According to MACE-MPA-0 (machine-learned potential), CaCuO2 (Cmmm) has a cell volume per atom of 12.1 Å3/atom. According to HSE06, BaRhIrSi2 (I-4m2) (remark: doubtful: it includes the strain energy of another functional's geometry) has a ΔE_f of -0.99 eV per atom. According to r2SCAN+SOC, Sn2VMo2S10 (P-3m1) has a D(E) averaged from about 0.4 eV below to about 0.4 eV above E_F of 0.401 states/eV per atom, a max. atomic spin moment m_s of 1.383 Bohr magnetons and a maximum on-site orbital magnetic moment (absolute value) of 0.025 Bohr magnetons. According to BEEF-vdW, Hf3ZrRu4 (C2/m) (remark: doubtful: it includes the strain energy of another functional's geometry) has a ΔE_f of -0.78 eV per atom. At the OFR2 level, diamond cubic tin (shear strain of +1.5% between the [001] and [110] directions) shows a D(E) averaged from about 0.2 eV below to about 0.2 eV above E_F of 0.038 states/eV per atom, a strain energy of 1.305 meV atom⁻¹ and a shear stress τ of 0.416 GPa. At the r2SCAN level, FeCo4Pt6Ni (Pmm2) shows a net magnetization of 1.20 μB per atom. According to MACE-MPA-0 (machine-learned potential), FeCo6Ga3 (P2_1/m) (uniaxial [100] strain of +1.5%) has a cell volume per atom of 11.9 Å3/atom. According to vdW-DF-C09, Ge5SSe5Te4 (P3m1) has a D(E) averaged from about 0.4 eV below to about 0.4 eV above E_F of 0.463 states/eV per atom. According to PET-OMat-S (machine-learned potential), MoReTe4 (Pmmn) (remark: doubtful: it includes the strain energy of another functional's geometry) has a ΔE_f of -0.06 eV per atom. At the r2SCAN level, Ba4In4AsP3 (Pm) shows a ΔE_f of -0.97 eV per atom. According to SCAN0, COTe (R3m) (uniaxial [11-20] strain of -1%) has a computed E_g of 4.82 eV. According to r2SCAN, K2CO3 (P21/m) has a cell volume per atom of 16.2 Å3/atom. Experiment gives K2CO3 (P21/c) a volume of 15.66 Å³/atom (diffraction). At the revTPSS level, SrZrTi2O7 (C2) shows a cell volume per atom of 14.9 Å3/atom. At the evGW0@PBEsol level, monoclinic Ba2BiTaO6 shows an onset of the high-absorption region (α ≥ 10/μm) of 4.309 eV, a reflectance at 589 nm of 14.78 %, an optical constant n at 589 nm of 2.249, an extinction coefficient k at 589 nm of 0.000, an optical constant n at 193 nm of 2.739 and an extinction coefficient k at 193 nm of 1.426. At the r2SCAN level, PdS5 (C2/m) (remark: doubtful: it relaxed to a cell whose proportions differ from the given one's by over 8%) shows a polycrystalline shear wave velocity of 2.096 km/s and a Debye temperature from elastic constants of 251.7 K. At the LDA (VWN) level, C10H10I2N2Pd (C2/m) shows a computed E_g of 1.62 eV. At the PBEsol level, HfZr2Ag3 (I4/mmm) shows a D(E) averaged from about 0.4 eV below to about 0.4 eV above E_F of 0.943 states/eV per atom. At the PET-OMAD-S (machine-learned potential) level, MgCdHg2Te4 (Pmm2) shows a cell volume per atom of 34.2 Å3/atom. At the r2SCAN+rVV10 level, Hf4VS8Te2 (P3m1) shows a net magnetization of 0.08 μB per atom. According to r2SCAN, SnMgO2 (P2_1/m) has a m_e* of 0.63 m₀. According to PBEsol, Nb10Sn7 (P-31m) (using the Nb10Pb7 cell parameters) has a B_0 of 92 GPa. According to PBEsol, Mn3Pb3Se5Te (P3m1) has a cell volume per atom of 24.0 Å3/atom. At the optB86b-vdW level, C5FeO5 (C2/c) (at a pressure of 2 GPa) (remark: doubtful) shows a hole effective mass m_h* harmonically averaged over directions of 5.487 m₀. At the rVV10 level, C3H9In (P4_2/n) (at a pressure of 1.5 GPa) (remark: doubtful) shows a hole effective mass m_h* harmonically averaged over directions of 1.533 m₀. At the MACE-MPA-0 (machine-learned potential) level, ZrCu2Si (P6_3/mmc) shows a B_0 of 157 GPa. At the rev-vdW-DF2 level, arsenic (Imma) shows a cell volume per atom of 21.7 Å3/atom. Experiment gives As (R-3m) a volume of 21.30 Å³/atom (4 K, diffraction). At the PBE0 level, SrO6Br2 (C2/c) shows a computed smallest direct gap of 6.796 eV, a shear modulus (VRH average) of 16.27 GPa, a VRH Young's modulus of 41.03 GPa, a Poisson's ratio (Voigt–Reuss–Hill average) of 0.261, a polycrystalline longitudinal elastic wave velocity v_l of 3.650 km/s and a polycrystalline shear wave velocity of 2.075 km/s. According to PBEsol, CdMnSe2 (Cm) (ε_biax = -0.8% in the (001) plane) has a max. atomic spin moment m_s of 4.128 Bohr magnetons, a strain energy of 0.834 meV atom⁻¹ and a mean in-plane normal stress in the tension-positive convention of -0.623 GPa. According to HSE06, Lu2NBi (P4/nmm) (remark: doubtful: the k-points may have missed a band edge, or a crossing of bands) has a computed E_g of 0.17 eV. At the r2SCAN+rVV10 level, MnIrO4 (P2/m) (ε_biax = +1% in the (100) plane) (remark: doubtful) shows a D(E) averaged from about 0.2 eV below to about 0.2 eV above E_F of 0.319 states/eV per atom, a spin polarization near the Fermi level of 79.92 %, a max. atomic spin moment m_s of 2.870 Bohr magnetons, a strain energy of 2.540 meV atom⁻¹ and a mean in-plane normal stress in the tension-positive convention of 3.564 GPa. At the LDA level, ZrMnGe (P-62m) (spins parallel) (remark: doubtful: it relaxed to a cell whose proportions differ from the given one's by over 8%) shows a D(E) averaged from about 0.2 eV below to about 0.2 eV above E_F of 0.597 states/eV per atom and a max. atomic spin moment m_s of 0.000 Bohr magnetons. At the r2SCAN level, Mg8Pt4Pd2ZnIn (P2/m) shows an a-axis length of 7.821 angstrom, a unit-cell parameter b of 4.509 angstrom, a lattice constant c of 7.857 angstrom, a density of 8.700 g/cm^3, an avg. NN distance r_NN of 2.707 angstrom and an interaxial angle β in the conventional cell of 109.6 degrees.